DFT results

RPBE run on Nb3Mo2N5 (C2/m), keeping the Nb3Cr2N5 lattice finished: density of electronic states g(E) within roughly 0.2 eV on either side of the Fermi level = 0.487 states/eV per atom
Stillinger-Weber (force field) run on wurtzite GaN (P63mc), ε_biax = +3% in the (11-20) plane (remark: without LO-TO splitting) finished: highest optical phonon frequency at Γ = 839 cm-1; vs lab value: unstrained GaN (P63mc): highest zone-centre phonon = 692 cm⁻¹ (300 K, inelastic x-ray scattering)
EAM (force field) run on WMoAl10 (P312), +1% biaxial strain in the (0001) plane finished: atomic volume = 17.2 Å3/atom
GGA-PBEsol run on La4Fe3O10 (I4/mmm) (remark: doubtful) finished: magnetic moment per atom = 0.49 μB/atom
SCAN run on rutile NbO2 finished: density of electronic states g(E) within roughly 0.2 eV on either side of the Fermi level = 0.483 states/eV per atom
PW91 run on NbMnCoAl (F-43m), -1.5% biaxial strain in the (001) plane (remark: without LO-TO splitting) finished: highest optical phonon frequency at Γ = 339 cm-1
DFT-LDA run on Co2AlPb2 (P-3m1), +1% biaxial strain in the (0001) plane (remark: doubtful) finished: c lattice constant = 6.465 angstrom
GGA-PBE run on LuCoSi (Pnma) finished: atomic volume = 15.9 Å3/atom
HSEsol run on LaCuHf2O6 (P4/mmm), keeping the LaCuTi2O6 lattice finished: theoretical Eg^dir = 2.724 eV
r2SCAN meta-GGA run on Pd3Ge (Fm-3m), 15 GPa finished: a = 6.050 angstrom, ρ = 11.76 g/cm^3, average nearest-neighbor distance = 2.620 angstrom, ⟨d⟩ from the Pd site to its 8 NNs = 2.620 angstrom
MACE-MPA-0 (machine-learned potential) run on GeTi2O6 (C222) finished: lowest optical phonon frequency at Γ (imaginary shown as negative) = -50.56 cm-1
WC run on Hf2Zr2TiN5 (R-3m) (remark: doubtful: the k-mesh, or the interpolation on it, may be too coarse) finished: density of electronic states g(E) within roughly 0.2 eV on either side of the Fermi level = 0.354 states/eV per atom
WC run on RuIr2NiSi8 (Cm) finished: density of electronic states g(E) within roughly 0.4 eV on either side of the Fermi level = 0.360 states/eV per atom
PET-OMat-S (machine-learned potential) run on LaOs3Pb2 (P6/mmm) finished: lowest optical phonon frequency at Γ (imaginary shown as negative) = -89.88 cm-1
GGA-PBE run on Nd3Ni13C2 (P6/mmm) finished: atomic volume = 13.1 Å3/atom
GGA-PBE run on Ga6AsN5 (P31m) finished: electron band mass = 0.11 m₀
PBE+U run on Pb2ZrTiO6 (P4/mmm) finished: theoretical Eg^dir = 2.197 eV
GW (G0W0@PBE) run on rock-salt RbCl (Fm-3m) finished: theoretical Eg^dir = 7.675 eV; vs lab value: band gap = 8.3 eV
revPBE run on TaTiN2 (P4/mmm), ε_biax = +0.8% in the (001) plane finished: lowest optical phonon frequency at Γ (imaginary shown as negative) = 140.9 cm-1
rev-vdW-DF2 run on Sn4SOSeTe (Pm) (remark: doubtful: the gap is so narrow that the bands may be inverted) finished: electron band mass = 0.26 m₀
GGA-PBE run on TiNiSi4 (P2/c), 2.5 GPa finished: density of electronic states g(E) within roughly 0.4 eV on either side of the Fermi level = 0.344 states/eV per atom
PET-MAD-S 1.6 (machine-learned potential) run on YSc2GaN4 (R3m) finished: atomic volume = 11.6 Å3/atom
WC run on SnMoS2Se2 (P3m1) finished: theoretical band gap = 0.00 eV
GGA-PBEsol run on GaBSb2 (P3m1) (remark: without LO-TO splitting) finished: highest optical phonon frequency at Γ = 543 cm-1
GGA-PBEsol run on La5Pb3Br (P63/mcm) finished: C33 = 72.90 GPa, C44 = 30.49 GPa, ν_VRH = 0.260, polycrystalline longitudinal elastic wave velocity vl = 3.398 km s⁻¹, transverse wave speed cT in a polycrystalline solid = 1.934 km s⁻¹, θD^el = 203.9 K
GGA-PBEsol run on RbLiTa2O6 (R32), 5 GPa finished: directional harmonic mean hole mass ⟨1/mh*⟩⁻¹ = 1.817 m₀
GGA-PBEsol run on ScPb2NbO6 (Amm2), ε_biax = +1% in the (001) plane (remark: doubtful) finished: shortest Pb–neighbor distance in the first coordination shell = 2.380 angstrom
GGA-PBEsol run on HfZr2SiO8 (Pmm2) finished: atomic volume = 10.5 Å3/atom
GGA-PBEsol run on RbLiMgF4 (P4/mmm), at 2 GPa finished: a = 3.853 angstrom, c lattice constant = 6.681 angstrom, ρ = 3.225 g/cm^3, average nearest-neighbor distance = 2.090 angstrom, shortest Li–neighbor distance in the first coordination shell = 1.927 angstrom, longest center-to-vertex distance in the Li coordination polyhedron = 1.927 angstrom
PBE+D3(BJ) run on Ta2Mo2S7Se (P3m1), ε_biax = -0.75% in the (0001) plane finished: atomic volume = 18.1 Å3/atom
GGA-PBE run on cubic perovskite BaZrO3 finished: lowest optical phonon frequency at Γ (imaginary shown as negative) = 86.40 cm-1, direction-averaged optical dielectric constant = 4.869, n∞ (orientational average) = 2.207, optical birefringence (extraordinary minus ordinary) = 0.000; vs lab value: electronic permittivity = 4
GGA-PBE run on cubic CsPbBr3 finished: atomic volume = 43.3 Å3/atom; vs lab value: volume = 40.45 Å³/atom (diffraction)